Simulation summary

crystal & space group & functional & volume [Å³/atom] & experiment \\
\hline
SrNiP2O7 & P21/c & r2SCAN+U & 13 & volume 12.49 Å³/atom (diffraction) \\
Ag2GeS3 & Imm2 & r2SCAN meta-GGA & 22 & Ag2GeS3 (Cmc21): volume 22.06 Å³/atom (diffraction) \\
InTe2O5F & C2221 & r2SCAN meta-GGA & 15 & volume 14.30 Å³/atom (293 K, diffraction) \\
K3IrH6 & Fm-3m & r2SCAN meta-GGA & 14 & - \\
ordered Hg0.5Cd0.5Se & Cm & r2SCAN+rVV10 & 29 & - \\
RbInW2O8 & P-3m1 & r2SCAN meta-GGA & 19 & volume 18.70 Å³/atom (diffraction) \\
TaO2 (tantalum dioxide) & Pbca & r2SCAN meta-GGA & 12 & TaO2 (I41/a): volume 11.31 Å³/atom (diffraction) \\
beta-lead tellurite & - & r2SCAN meta-GGA & 17 & PbTeO3 (C2/c): volume 17.46 Å³/atom (295 K, diffraction) \\
Gd4TiO4Se4 & C2/m & r2SCAN meta-GGA & 20 & volume 19.56 Å³/atom (diffraction) \\
hexagonal dysprosium hydroxide & - & r2SCAN meta-GGA & 9 & volume 8.74 Å³/atom (diffraction) \\
Ba2P2O7 (barium pyrophosphate) & Pnma & r2SCAN meta-GGA & 17 & volume 16.36 Å³/atom (296 K, diffraction) \\
Sr2NbO3N & Cmcm & r2SCAN meta-GGA & 15 & - \\
Ba3B2S6 & C2/c & r2SCAN+rVV10 & 26 & - \\
Ge2MoO6 & C2/c & r2SCAN+U & 13 & - \\
Mn2Si(P2O7)2 & C2/c & r2SCAN+U & 12 & volume 12.35 Å³/atom (diffraction) \\
T′-phase neodymium cuprate & - & r2SCAN meta-GGA & 14 & volume 13.53 Å³/atom (diffraction) \\